ZrTi4N5 (Immm), +2% biaxial strain in the (001) plane | GGA-PBE | volume per atom 10.4 Å³/atom
CoSb<sub>3</sub> (No. 204) | r²SCAN | volume per atom 23.2 Å³/atom [measured: volume = 23.69 Å³/atom (diffraction)]
A15 Mo3Al (Pm-3n), +2.4% biaxial strain in the (001) plane | r²SCAN | volume per atom 15.7 Å³/atom
BaCuRuAs<sub>2</sub> (No. 119) | r²SCAN | volume per atom 21.4 Å³/atom
ordered Ge<sub>0.875</sub>Si<sub>0.125</sub> (No. 156), -0.5% biaxial strain parallel to (0001) | GGA-PBE | volume per atom 23.3 Å³/atom
ordered Ge<sub>0.5</sub>Si<sub>0.5</sub>O<sub>2</sub> (No. 69), at 6 GPa | GGA-PBE | volume per atom 19.1 Å³/atom
MoPdGe (No. 129) | GGA-PBEsol | volume per atom 15.6 Å³/atom
ScAlN2 (I-42d) | r2SCAN+rVV10 | volume per atom 12.3 Å³/atom
RuNiGe<sub>2</sub> (No. 11), -1.2% biaxial strain parallel to (001) | LDA | volume per atom 13.6 Å³/atom
LuEu<sub>2</sub>Rh<sub>3</sub>Si<sub>8</sub> (No. 71) | PBE+U | volume per atom 17.0 Å³/atom
Co<sub>2</sub>Ni<sub>2</sub>GeSi<sub>3</sub> (No. 6), +3% biaxial strain parallel to (001) | GGA-PBE | volume per atom 12.7 Å³/atom
TaNi<sub>3</sub> (No. 59), under uniaxial strain of -1.2% in the [001] direction | EAM (force field) | volume per atom 11.9 Å³/atom [measured: unstrained TaNi3 (Pmmn): volume = 12.34 Å³/atom (diffraction)]
Zr<sub>3</sub>Ti<sub>3</sub>C<sub>2</sub>N<sub>4</sub> (No. 8), under uniaxial strain of +3% in the [010] direction | PET-MAD-S 1.6 (machine-learned potential) | volume per atom 11.3 Å³/atom
half-Heusler TiPtGe (F-43m), +1.6% uniaxial strain along [001] | GGA-PBEsol | volume per atom 17.4 Å³/atom
KLiNb<sub>2</sub>O<sub>6</sub> (No. 160), R3m atomic arrangement with 70% mixed pairs | GGA-PBE | volume per atom 15.3 Å³/atom
SnPbSi2Ge4 (I-4), -2% biaxial strain in the (001) plane | LDA | volume per atom 23.4 Å³/atom
PdNi6Cu2Sn3 (P-3m1) | GGA-PBEsol | volume per atom 13.1 Å³/atom
Sc<sub>5</sub>AlN<sub>6</sub> (No. 187) | PET-OMAD-S+D3(BJ) (machine-learned potential) | volume per atom 12.4 Å³/atom
PbCaSn2O6 (P4/mmm) | LDA | volume per atom 12.7 Å³/atom
Sr2TiPbO6 (P4/mmm), at 5 GPa | PET-OMAD-S (machine-learned potential) | volume per atom 13.0 Å³/atom
Ag<sub>3</sub>CuCl<sub>2</sub>Br<sub>2</sub> (No. 166), at 4 GPa | GGA-PBE | volume per atom 20.4 Å³/atom
PdAu<sub>4</sub>Cu<sub>3</sub>Sn<sub>4</sub> (No. 12), at 1.5 GPa | r²SCAN | volume per atom 18.1 Å³/atom
GaP (No. 205) | PET-MAD-S 1.6 (machine-learned potential) | volume per atom 18.8 Å³/atom [measured: GaP (F-43m): volume = 20.24 Å³/atom (diffraction)]
LuNbO<sub>2</sub>Se<sub>2</sub> (No. 115), at 8 GPa | LDA | volume per atom 16.6 Å³/atom